compound	symmetry	case	theory	remark	result	measured
WMoS₃Se	Cm	nanosheet, N = 2 layers	DFT-LDA	-	harmonic average of the effective mass of holes over crystal directions 1.179 m_e	-
(110)-oriented Ta₂CuAl surface	Pmmm	7.0 Å thick film	PET-MAD-S 1.6 (machine-learned potential)	-	specific surface energy 2.25 J m⁻²	-
Ba2ScTaO6	P4/mmm	neutral O vacancy (next to 2 Sc), 30-atom cell	DFT-LDA	doubtful: the moment doesn't fit the electron count, so bands are partly filled on this k-mesh	total spin moment per cell 1.01 μ_B; maximum local spin moment 0.222 μ_B	-
In₂PAs	Cm	-	DFT (PBEsol)	doubtful: it includes the strain energy of another functional's geometry	ΔHf -0.20 eV/atom	-
Cd₂STe	Pmn2₁	-	DFT (r2SCAN)	-	theoretical band gap 0.81 eV	-
Ni₃Al₅	C2/m	neutral missing Al atom (next to 7 Al and 5 Ni), 32-atom cell, Al-rich growth conditions	DFT (r2SCAN)	doubtful: it includes the strain energy of another functional's geometry	formation energy 1.44 eV	-
GeHf5N8	Pm	-	HSE06@PBE	-	theoretical largest energy gap near the Fermi level 2.422 eV; theoretical E_LUMO − E_HOMO 2.422 eV	-
Ge₂SSe	Pmn2₁	neutral antisite S on the Se sublattice, calculated in a cell of 32 atoms	HSE06@PBE	-	theoretical largest energy gap near the Fermi level 1.376 eV; theoretical E_LUMO − E_HOMO 1.376 eV	undoped Ge2SSe (alloy, Pnma): band gap = 1.28 eV (optical absorption)
(11-20)-oriented beta-copper monochloride surface	-	3.7 Å thick film	DFT-LDA	-	electron affinity χ 3.36 eV	-
(10-10)-oriented hexagonal indium mononitride surface	-	9.2 Å thick film	HSEsol	-	theoretical Eg (direct) 1.012 eV	bulk InN (P63mc): band gap = 0.7 eV (300 K, direct)
boron nitride	-	Si dopant on a B site in a sheet, x_Si = 25%	DFT (r2SCAN)	-	thickness d from the bottommost to the topmost atom 0.633 Å; mean dopant–neighbour distance over the 3 closest atoms 1.692 Å; relative change in area per atom 6.768 %	-
Nb₂CN	P-3m1	neutral interstitial B atom, 48-atom supercell, elemental reference states	DFT (PBEsol)	-	formation energy 2.35 eV	-
PdNiAuAg	Cm	-	r2SCAN+rVV10	doubtful: it includes the strain energy of another functional's geometry	ΔHf 0.07 eV/atom	-
wurtzite aluminum monophosphide	-	-	AM05	-	atomic volume 20.8 Å^3/atom	-
WMoS₂Se₂	Pm	nanosheet, N = 2 layers	r2SCAN+D3(BJ)	-	harmonic average of the effective mass of holes over crystal directions 1.149 m_e	-
Li₂TaNbO₆	R3	-	SevenNet-l3i5 (machine-learned potential)	-	atomic volume 11.0 Å^3/atom	-
ScGe2SbTe5	P3m1	neutral Ge vacancy (site 2 of 2), 36-atom cell, from the pure elements	rev-vdW-DF2	-	formation energy 0.57 eV	-
zinc orthosilicate	Pbam	-	DFT (PBEsol)	-	atomic volume 9.2 Å^3/atom	Zn2SiO4 (R-3): volume = 12.52 Å³/atom (diffraction)
(110)-oriented MoCrAl surface	I4mm	6.5 Å thick film	DFT (PBE)	doubtful	DOS within ~0.2 eV of EF 0.808 states/eV per atom	-
L10 NiFe	P4/mmm	(110) surface, 8.7 Å film	DFT (PBEsol)	-	DOS within ~0.2 eV of EF 0.873 states/eV per atom; spin polarisation of the electronic states near the Fermi level -57.44 %; maximum local spin moment 2.900 μ_B	-
TiVRuC	P-3m1	-	DFT (PBE)	-	DOS within ~0.4 eV of EF 0.727 states/eV per atom	-
umangite (Cu₃Se₂)	-	(100) facet, 6.4 Å thick film	optB88-vdW	-	workfunction 5.56 eV	-
TaC	-	(110) film, about 8 Å thick, with Ti for the outermost Ta	PW91	-	DOS within ~0.2 eV of EF 0.359 states/eV per atom	-
(010)-oriented InGa₂P₂As surface	Imm2	6.0 Å thick film	PW91	-	specific surface energy 0.68 J m⁻²	-